First-principles data

PET-OMat-S (machine-learned potential) predicts that a (110)-oriented surface of Pd₂BC₂ (space group #139) (8.2 Å thick) has a surface energy of 0.81 J/m2.

PBE+D3(BJ) predicts that a nanosheet of InS (space group #194) (2 layers thick) has a mean distance to the nearest neighbour of 2.532 Å, a height between the outermost atoms of 13.28 Å and a mean spacing of the layers of 8.102 Å.

r²SCAN gives a Sb-for-Te substitution (Sb_Te) (4-fold site) in a sheet of LaTe₃ (1 out of 24) a density of states within about 0.4 eV of the Fermi level of 0.639 states/eV per atom.

PBE+D3(BJ) gives ordered In₀.₅Ga₀.₅Se₀.₅Te₀.₅ (space group #6) a formation energy of -0.37 eV/atom.

GGA-PBEsol gives ordered Ta₀.₅Nb₀.₅P (space group #8) a shear modulus (Hill average) of 118.0 GPa, a Young's modulus (Hill average) of 298.4 GPa, a Poisson's ratio (Hill average) of 0.265, a longitudinal speed of sound in a polycrystal of 6.403 km/s, a transverse speed of sound in a polycrystal of 3.622 km/s and an elastic Debye temperature of 481.0 K.

DFT-LDA predicts that MoAl12 (space group Im-3) has a density of states within about 0.4 eV of the Fermi level of 0.323 states/eV per atom.

HSEsol gives a (101̄0)-oriented surface of WTeO₆ (space group #148) (4.4 Å thick) an electron affinity of 7.51 eV.

GGA-PBEsol gives a (110)-oriented surface of Nb (space group #229) (9.4 Å thick) (remark: doubtful: it includes the strain energy of another functional's geometry) a surface energy of 2.32 J/m2. When Nb (Im-3m) is measured, the mean surface energy is 2.1 J/m² (high temperature, near melting point).

SevenNet-0 (machine-learned potential) predicts that ordered Ga₀.₆Al₀.₄As₀.₂Sb₀.₈ (space group #8) has a lowest optical phonon at the zone centre (negative if imaginary) of 51.34 cm⁻¹.

r2SCAN+rVV10 predicts that BiSbSeTe₂ (space group #160) has a calculated smallest direct gap of 0.357 eV.

HSE06@PBE predicts that a (112̄0)-oriented surface of InGaAlP₃ (space group #156) (7.9 Å thick) has a calculated smallest direct gap of 2.295 eV.

optB88-vdW predicts that a (101̄0)-oriented surface of niccolite (NiAs) (12.7 Å thick) has a work function of 5.11 eV.

GGA-PBEsol gives a (101)-oriented surface of Th₂Al (space group #140) (9.0 Å thick) a density of states within about 0.2 eV of the Fermi level of 1.206 states/eV per atom.

revPBE+D3(BJ) gives a nanosheet of brucite-type H₂ZnO₂ (4 layers thick) an electron affinity of 0.88 eV.

MACE-MPA-0 (machine-learned potential) gives a (100)-oriented surface of ordered Hf₀.₅Ti₀.₅Ge₀.₅Si₁.₅ (space group #5) (6.5 Å thick) a surface energy of 1.60 J/m2.

PBE+D3(BJ) predicts that a nanosheet of tetragonal FeTe (3 layers thick) has a work function of 4.31 eV. When FeTe (P4/nmm) is measured, the work function is 4.43 eV (film, 10 layers, (001) face, UPS).

GGA-PBEsol predicts that CoNiZrTiO₆ (space group #146) (remark: doubtful: the gap is so narrow that the bands may be inverted) has a hole mass (harmonic mean over directions) of 5.810 m_e.

GGA-PBEsol predicts that CsMgCl₃ (space group #166) has a volume of 26.8 Å³/atom.

HSE predicts that a C-for-Ge substitution (C_Ge) (next to 1 Ge and 3 Si) in ordered Si₀.₅Ge₀.₅ (space group #10) (1 out of 12) has a calculated widest gap near the Fermi level of 0.505 eV and a calculated gap between filled and empty levels of 0.505 eV. Measurements on Si0.5Ge0.5 (alloy, amorphous) find an optical gap of 1.45 eV (film, hydrogenated a-Si,Ge:H, about 50 at.% Ge, glow discharge, Tauc plot).

AM05 gives Sr₂MnO₄ (space group #139) (remark: not the ground state; doubtful) a density of states within about 0.2 eV of the Fermi level of 0.147 states/eV per atom and a spin polarisation near the Fermi level of 99.45 %.

GGA-PBE predicts that the (11-20) surface of SnSi3C4 (space group P3m1) (6.4 Å film) (remark: doubtful: it includes the strain energy of another functional's geometry) has a surface energy of 2.06 J/m2.

GGA-PBEsol predicts that a (001) thin film of HfC (t ≈ 14 Å, outermost Hf atoms replaced with Ti) has a density of states within about 0.2 eV of the Fermi level of 0.125 states/eV per atom.

GGA-PBEsol predicts that a (110)-oriented surface of TiNbCN (space group #123) (4.4 Å thick) (remark: doubtful: it includes the strain energy of another functional's geometry) has a surface energy of 1.71 J/m2.

GGA-PBEsol gives a (010)-oriented surface of In₂GaP₃ (space group #44) (12.1 Å thick) a surface energy of 0.72 J/m2.